Computed values

Within r²SCAN+rVV10, LaPt2Si (R-3m) (+2% axial strain in the [11-20] direction) is found to have a calculated bandgap energy of 0.00 eV.

cubic BaTiO3 (+1% axial strain in the [110] direction) was studied in HSE03, where its calculated bandgap energy equals 2.83 eV. As measured, unstrained BaTiO3 (Pm-3m) has a band gap of 3.41 eV (thermal gap from high-temperature equilibrium conductivity (above 600 C), conductivity minimum vs PO2).

Within PBE0@PBE, ordered In0.5Ga1.5O3 (R3) (-2.4% (0001) biaxial strain, out-of-plane dimension fixed) is found to have a calculated bandgap energy of 5.03 eV. When In0.5Ga1.5O3 (alloy, monoclinic beta-Ga2O3 type (dominant), C2/m) is measured, the band gap is 4.55 eV (film).

NaCl-type LiBr (under 1 GPa pressure) was studied in hybrid DFT (HSE06), where its calculated bandgap energy equals 6.38 eV. Measurements on LiBr (Fm-3m) at ambient pressure find a band gap of 7.6 eV.

Within PBE0@PBE, Ge2CO2 (I-4m2) (+0.5% (001) biaxial strain) is found to have a calculated bandgap energy of 3.45 eV.

Within hybrid DFT (HSE06), SiC7 (P-43m) (+1.6% (001) biaxial strain) is found to have a calculated bandgap energy of 3.31 eV.

AlN (P63/mmc) was studied in DFT (LDA), where its calculated bandgap energy equals 1.90 eV. In the lab, AlN (wurtzite, P63mc) shows a band gap of 6.2 eV (300 K, direct).

Within GW (G0W0@PBE), delafossite AgInO2 (R-3m) is found to have a calculated bandgap energy of 1.30 eV. Experiment gives AgInO2 (R-3m) a band gap of 1.9 eV (α, delafossite).

InTaSe4 (P-6m2) (under 0.5 GPa pressure) was studied in r²SCAN+D3(BJ), where its calculated bandgap energy equals 0.00 eV.

Sn2CSi5 (Cmm2) (-2.25% strain along the [010] axis, no transverse cell relaxation) was studied in PBE0 (remark: doubtful: the k-points may have missed a band edge, or a crossing of bands), where its calculated bandgap energy equals 0.36 eV.

Within DFT (LDA), K2TeBr6 (Fm-3m) (under 2 GPa pressure) is found to have a calculated bandgap energy of 1.35 eV. In experiments on K2TeBr6 (P21/c) at ambient pressure, the optical gap is 2.17 eV (optical).

In2Al4AsPSb4 (P3m1) was studied in PBEsol+D3, where its calculated bandgap energy equals 0.00 eV.

Cd2MgS3 (P3m1) (+2.4% biaxial strain in the (0001) plane) was studied in DFT (LDA), where its calculated bandgap energy equals 1.26 eV.

CsLaZr2O6 (Amm2) was studied in hybrid DFT (HSE06) (remark: doubtful: the step to a band edge, which was taken from another method's bands, may not hold here), where its calculated bandgap energy equals 4.64 eV.

Within HSE06@PBE, AgBiS2 (R-3m) (+1.2% uniaxial strain along [11-20]) is found to have a calculated bandgap energy of 0.97 eV. In the lab, unstrained AgBiS2 (alloy, Fm-3m) shows a band gap of 0.98 eV (295 K, UV-Vis-NIR absorption).

Within r²SCAN+rVV10, TaW2ZrS8 (Pmm2) is found to have a calculated bandgap energy of 0.00 eV.

Within PBE+U, pyrochlore Y2Mn2O7 is found to have a calculated bandgap energy of 1.28 eV.

Al3P2As (P3m1) (+1.5% strain along the [0001] axis, no transverse cell relaxation) was studied in PBE0, where its calculated bandgap energy equals 2.73 eV.

tetragonal BaSnF4 (-2.4% (001) biaxial strain, out-of-plane dimension fixed) was studied in hybrid DFT (HSE06), where its calculated bandgap energy equals 4.36 eV.

Within DFT (PBE), a sheet of NiBr2 (-2% uniaxial strain in its plane, at right angles to a shortest lattice vector) is found to have a calculated bandgap energy of 0.82 eV.

Within GW (G0W0@PBE), GaAl2Sb3 (P3m1) (+2.4% (10-10) biaxial strain, out-of-plane dimension fixed) is found to have a calculated bandgap energy of 0.73 eV.

Within HSE06@PBE, KHAs2O6 (P21/c) (+3.6% (100) biaxial strain) is found to have a calculated bandgap energy of 4.43 eV.

TiSi3O8 (R3m) was studied in DFT (PBEsol), where its calculated bandgap energy equals 4.26 eV.

Within DFT (r2SCAN), Li2BiSbO6 (R3) is found to have a calculated bandgap energy of 1.55 eV.